Computed values

(210) cubic Mo2Hf surface (Fd-3m) by r²SCAN => surface energy per unit area 2.99 J/m²
trigonal Pb3Ca9O2 (P-3m1) by r²SCAN => D_calc 4.75 g/cm³, ΔE vs. competing phases 19 meV per atom, cohesive energy per atom 3.74 eV/atom
tetragonal AlGaSb2 (I-42d) by HSEsol => static dielectric constant κ 12.8
LuMg2Ir (Cmcm) by r²SCAN => mean atomic volume 20.6 Å^3/atom
monoclinic Ca2P2Se6 (P21/c) by AMSET without the carriers' screening of phonons (r2SCAN's bands fitted to HSE06's, with spin-orbit coupling) => ratio of POP to total scattering rate for holes in the pristine crystal at T = 900 K 96 %, AMSET peak σS² along the most favorable axis divided by σS² along the least favorable axis at equal p-type doping and 900 K 3.0, AMSET best-axis power factor S²σ at optimal hole doping at 900 K 4.2 μW/(cm K²), hole conductivity σp from AMSET (10¹⁹ holes/cm³, 900 K) 1 S/cm, μh (p = 10¹⁹ cm⁻³, 900 K, AMSET) 1 cm2/V·s
InSn2S4 (R-3m), spin-orbit: if heavy by the Boltzmann equation for a metal (on r2SCAN's electron-phonon coupling, with PBEsol's spin-orbit correction) => r2SCAN electron-phonon resistivity at room temperature, SOC-corrected where applicable 112.68 micro-ohm cm, ρph(300 K) along the best-conducting direction (r2SCAN, SOC-corrected where applicable) 95.67 micro-ohm cm, resistivity anisotropy ρ_max/ρ_min (r2SCAN, with any spin-orbit correction) 1.83, electron λ_mfp (300 K, r2SCAN, any SOC correction applied) 2.9 nm, Drude transport lifetime τtr at room temperature 5.87 fs, electrical resistivity of a square nanowire 8 nm wide at room temperature (r2SCAN, with any SOC correction) 122.5 micro-ohm cm
cubic platinum monosilicide (P213) by r2SCAN, from the Fermi surface => mean free-carrier plasma frequency ωpl 1.14 eV [experiment: PtSi (Pnma): plasma energy = 3.69 eV (film, IR ellipsometry)]
RuZn5 (Immm) by r²SCAN => mean atomic volume 13.6 Å^3/atom
tetragonal Sn4RuMg (I4/mcm) by GGA-PBEsol => ΔHf -0.24 eV/atom
LuBiO2 (R-3m) by r²SCAN => phonon mean free path at 50% cumulative lattice thermal conductivity at room temperature (BTE, r2SCAN) 15.9 nm, fractional four-phonon contribution to the inverse lifetime of heat-carrying phonons at room temperature from Boltzmann transport theory at the r2SCAN level 12.4 %
cubic GaLa3O (Pm-3m) by r2SCAN+rVV10, from the optical spectrum => intraband plasma frequency 4.02 eV
cubic Ni3CoSi8 (Pm-3m) by r²SCAN => D_calc 4.98 g/cm³, ΔE vs. competing phases -18 meV per atom, cohesive energy per atom 5.07 eV/atom, D(EF) 0.14 per eV per atom
monoclinic Mg2Si3O8 (C2/m) by HSE06 => computed lowest direct bandgap 7.86 eV
monoclinic Cu2Ca5 (C2/c) by r²SCAN => D_calc 2.49 g/cm³, ΔE vs. competing phases 33 meV per atom, cohesive energy per atom 2.64 eV/atom, D(EF) 0.82 per eV per atom
(111) Heusler GaMnRu2 surface (Fm-3m) by r²SCAN => surface energy per unit area 2.79 J/m²
(010) monoclinic tin hexaselenohypodiphosphate surface (Pc) by r2SCAN+rVV10 => surface energy per unit area 0.25 J/m²
Zr2RhCu (Fm-3m) by r2SCAN+rVV10 => majority-minus-minority spin polarisation of the current 0.00 %, Fermi velocity (RMS average) 4.45 10⁵ m/s, ωp,min over all directions 5.02 eV, resistivity scaling figure of merit ρ0 × λ 9.0 10⁻¹⁶ Ω m², ρ × λ (best axis) 9.0 10⁻¹⁶ Ω m², (ρλ)_max (worst axis) 9.0 10⁻¹⁶ Ω m²
Pb3TiO5 (P21) by r2SCAN+rVV10 => B0 31 GPa
tetragonal Al2Pt5Y (I4/mmm) by r²SCAN => D_calc 14.70 g/cm³, ΔE vs. competing phases -43 meV per atom, cohesive energy per atom 6.10 eV/atom, D(EF) 0.19 per eV per atom
BaPbTeO6 (P312), (0001) surface by r²SCAN => VBM depth below vacuum 4.67 eV
(211) pyrochlore yttrium digermanate surface by r²SCAN => VBM depth below vacuum 6.04 eV
NdMo6Se4S4 (R3), no spin by r2SCAN+rVV10 => mean atomic volume 19.6 Å^3/atom
tetragonal Co4Mn3Si (I4/mmm) by r²SCAN => site magnetic moment (max.) 3.13 Bohr magnetons, saturation magnetization 1.70 T, magnitude of the spin polarisation of the Fermi-level density of states 100 %, energetic preference for ferromagnetism over the lowest-lying alternative ordering 107 meV per magnetic atom
tetragonal AlPd6Se2 (I-4m2) by r²SCAN => net magnetic moment μ 0.00 μB per atom
hexagonal Al3PdTa2 (P63/mmc) by r2SCAN, with independent particles => thin-film extinction coefficient (k) at λ = 193 nm 2.37, Re(ñ) of the film at 193 nm 2.20, thickness for OD 3 at 193 nm 44 nm
monoclinic Cu2SiSe3 (Cc) by r2SCAN+D4 => ΔHf -0.35 eV/atom
Ca3SbN (Pm-3m) by AMSET without the carriers' screening of phonons (r2SCAN's bands fitted to HSE06's, with spin-orbit coupling) => ratio of POP to total scattering rate for holes in the pristine crystal at T = 600 K 99 %, AMSET peak σS² along the most favorable axis divided by σS² along the least favorable axis at equal p-type doping and 600 K 1.0, AMSET best-axis power factor S²σ at optimal hole doping at 600 K 5.5 μW/(cm K²), hole conductivity σp from AMSET (10¹⁹ holes/cm³, 600 K) 66 S/cm, μh (p = 10¹⁹ cm⁻³, 600 K, AMSET) 41 cm2/V·s
(001) tetragonal Ag3Cu2 surface (P4/nmm) by r²SCAN => surface energy per unit area 1.00 J/m²
trigonal CuNi7Co4 (P-3m1) by r²SCAN (remark: the magnetic order is undecided) => net magnetic moment μ 1.03 μB per atom
monoclinic In2CdCu2Se5 (Cm) by r²SCAN => mean atomic volume 25.4 Å^3/atom
orthorhombic Cd3SrO4 (Cmmm) by r2SCAN0 => high-frequency dielectric constant ε∞ 4.35, lowest optical phonon frequency at Γ 92 cm^-1, maximum phonon frequency ω_max at Γ (with NAC) 512 cm^-1
orthorhombic Zn3K2SiAs4 (C222) by G₀W₀@r2SCAN, with spin-orbit coupling where it matters, at 300 K => m*_DOS (electrons, G0W0) 0.36 m_0